Computed values

Ag2LaSrAs2 (P-3m1, trigonal) by r2SCAN => density 6.689 g/cm³, mean distance to the nearest neighbour 2.829 Å, lattice constant a 4.488 Å, lattice constant c 8.427 Å, mean distance from the As site to its 3 nearest neighbours 2.595 Å
rhombohedral nickel carbide, +1.2% biaxial strain in the (0001) plane by HSE06 => volume 9.6 Å³ per atom
L12 TiCo3 (Pm-3m), -1.5% biaxial strain in the (001) plane by PBEsol (remark: doubtful: the cells may be in different spin or electronic states, so their differences needn't come from the stated change) => net magnetic moment 0.11 μB per atom
cubic antiperovskite lithium oxybromide by PET-OMAD-S+D3(BJ) (machine-learned potential) => volume 11.6 Å³ per atom [expt.: volume = 13.35 Å³/atom (diffraction)]
1T-nickel ditelluride by r2SCAN+SOC => density of states within about 0.2 eV of the Fermi level 0.532 states/eV per atom, mean Fermi velocity 5.239 10⁵ m/s
K2HfF4BrCl (Cm), at 1.5 GPa by HSE06+BSE => binding energy of the lowest direct exciton 2.108 eV, energy of the lowest bright exciton 4.896 eV, refractive index at 589 nm with excitons 1.735
HfSnSi2O8 (Cmmm, orthorhombic) by PBEsol => static dielectric constant 15.7
ordered CdSn0.5Si0.5As2 (I-42m, tetragonal) by MACE-MPA-0 (machine-learned potential) => lowest optical phonon at the zone centre (negative if imaginary) 43.67 cm⁻¹